DFT results

We ran MACE-MPA-0 (machine-learned potential) on tetragonal Ga4AlAs5 [I-4] ((001)-plane biaxial strain: +1%) and found that its lowest Γ-point phonon frequency excluding acoustic modes (imaginary reported as negative) is 84.34 cm-1.

We ran DFT-PBEsol on orthorhombic KVHFI2 [Pmmm] and found that its density of electronic states g(E) within roughly 0.2 eV on either side of the Fermi level is 0.556 states/eV per atom, its spin polarisation in the vicinity of the Fermi level is 100 % and its largest local spin magnetic moment μ_spin is 1.860 μ_B.

When MoCu5 [Cmmm] (on the lattice of MoNi5) is calculated with DFT-PBEsol, the density of electronic states g(E) within roughly 0.2 eV on either side of the Fermi level is 0.930 states/eV per atom.

We ran DFT-r2SCAN on orthorhombic ZrNb3Si2 [Fmm2] ((010)-plane biaxial strain: +1%) and found that its longest Nb bond length in the first coordination shell is 3.385 angstrom and its strain perpendicular to the (010) plane is -0.670 %.

When triclinic C4H6N4O3Se2 [P-1] ((100)-plane biaxial strain: -2.4%) is calculated with r2SCAN+D3(BJ), the longest O bond length in the first coordination shell is 1.614 angstrom.

When SbSe2 [R-3m] is calculated with DFT-r2SCAN (remark: doubtful: it includes the strain energy of another functional's geometry), the formation energy from the elements is -0.16 eV/atom.

When tetragonal BaIn2O4 [I4/mmm] is calculated with r2SCAN+D3(BJ), the calculated E_g^dir is 1.535 eV. In the lab, BaIn2O4 (monoclinic, P21/c) shows a band gap of 2.8 eV (powder, diffuse reflectance).

We ran DFT-r2SCAN on cubic Be6CdHgSe8 [F-43m] and found that its electron effective mass m* is 0.17 m₀.

When orthorhombic Ni3O4 [Cmmm] ((001)-plane biaxial strain: +1.5%) is calculated with PBEsol+DMFT, the max. long-lived d moment (PM state) is 1.839 μ_B and the largest unscreened (instantaneous) d-shell local moment is 1.887 μ_B.

We ran DFT-r2SCAN on monoclinic Ca2LaYGa4Si4 [C2/m] and found that its density of electronic states g(E) within roughly 0.4 eV on either side of the Fermi level is 0.330 states/eV per atom.

We ran r2SCAN+SOC on beta-WB ((001)-plane biaxial strain: +2.4%) and found that its density of electronic states g(E) within roughly 0.2 eV on either side of the Fermi level is 0.411 states/eV per atom, its mean Fermi speed is 6.420 10⁵ m/s, its E(ε) − E(0) is 20.94 meV/atom and its average in-plane stress (tensile positive) is 12.97 GPa.

When monoclinic Ag3InGa2Se6 [C2/m] (+1.5% strain applied along the [100] axis) is calculated with DFT-PBEsol, the density of electronic states g(E) within roughly 0.4 eV on either side of the Fermi level is 0.350 states/eV per atom, the E(ε) − E(0) is 0.886 meV/atom and the σ_uniaxial (tensile > 0) is 0.982 GPa.

We ran optB86b-vdW on monoclinic Nb3WCo2Si4 [C2] and found that its density of electronic states g(E) within roughly 0.2 eV on either side of the Fermi level is 0.550 states/eV per atom.

When L12 Fe3Ga [Pm-3m] (up-up-down spin configuration) is calculated with DFT-HSE06, the calculated E_gap is 0.00 eV.

When tetragonal Ta4Pt5Pd [P4/mmm] is calculated with PET-MAD-S 1.6 (machine-learned potential), the volume per atom is 15.9 Å³ per atom.

When Ta2Co3NiSi6 [R3m] (at 6 GPa) is calculated with PET-OMAD-S (machine-learned potential), the volume per atom is 13.3 Å³ per atom.

We ran DFT-PBEsol on tetragonal NaTaF6 [P42/mcm] (shear strain of +6.75% between the [001] and [110] directions) and found that its hole effective mass m_h* harmonically averaged over directions is 4.966 m₀, its E(ε) − E(0) is 0.166 meV/atom and its shearing stress is 0.156 GPa.

When wurtzite HgS is calculated with DFT-r2SCAN, the B_0 is 58 GPa. Experiment gives HgS (P3221) a bulk modulus of 19.4 GPa (powder, high-pressure X-ray diffraction to 20 GPa).

When tetragonal SrAg2SnSe4 [I-42m] is calculated with DFT-PBEsol, the formation energy from the elements is -0.65 eV/atom.

When monoclinic Ti2VMoC4 [C2/m] is calculated with PET-OMat-S (machine-learned potential), the lowest Γ-point phonon frequency excluding acoustic modes (imaginary reported as negative) is 153.3 cm-1.

We ran DFT-PBEsol on orthorhombic VCo2 [Immm] (fixed VPt2 cell) (remark: doubtful) and found that its ⟨d_NN⟩ is 2.672 angstrom and its avg. NN distance at the Co site (12 neighbors) is 2.713 angstrom.

When monoclinic C22H14N2 [P21/c] is calculated with DFT (LDA) (remark: doubtful), the hole effective mass m_h* harmonically averaged over directions is 2.656 m₀.

When orthorhombic Ba3ZrTi2O9 [Pmm2] ((010)-plane biaxial strain: +3%) is calculated with rigid-ion Morse (force field) (remark: doubtful), the E(ε) − E(0) is 20.16 meV/atom and the average in-plane stress (tensile positive) is 7.295 GPa.

When Nb6AlPb [Pm-3] is calculated with DFT (LDA), the density of electronic states g(E) within roughly 0.2 eV on either side of the Fermi level is 1.433 states/eV per atom.

When HfZn3AlGa2 [C2/m] (C2/m order with 33% unlike pairs) is calculated with vdW-DF, the density of electronic states g(E) within roughly 0.4 eV on either side of the Fermi level is 0.274 states/eV per atom.

When orthorhombic V3CP [Cmcm] ((001)-plane biaxial strain: +0.5%) is calculated with DFT-r2SCAN, the calculated E_gap is 0.00 eV.

We ran SevenNet-0+D3(BJ) (machine-learned potential) on trigonal Ba2ZnO3 [P-3m1] and found that its lowest Γ-point phonon frequency excluding acoustic modes (imaginary reported as negative) is -106.3 cm-1.

We ran DFT-r2SCAN on orthorhombic Sr2Au3Ag4 [Fmmm] (fixed Sr2Pd3Ag4 cell) and found that its density of electronic states g(E) within roughly 0.2 eV on either side of the Fermi level is 0.303 states/eV per atom.

We ran PET-OMat-S (machine-learned potential) on tetragonal Sc2MnFeIr2Al2 [P-4m2] and found that its formation energy from the elements is -0.59 eV/atom.

When tetragonal TaLi5Zn4 [P4/mmm] is calculated with MACE-MPA-0 (machine-learned potential), the lowest Γ-point phonon frequency excluding acoustic modes (imaginary reported as negative) is 33.41 cm-1.

When tetragonal ScAg5As [P4/mmm] ((001)-plane biaxial strain: +2%) is calculated with DFT-PBEsol, the volume per atom is 18.8 Å³ per atom.

We ran r2SCAN+SOC on tetragonal TaTi2Mo3 [I4/mmm] and found that its density of electronic states g(E) within roughly 0.4 eV on either side of the Fermi level is 1.305 states/eV per atom.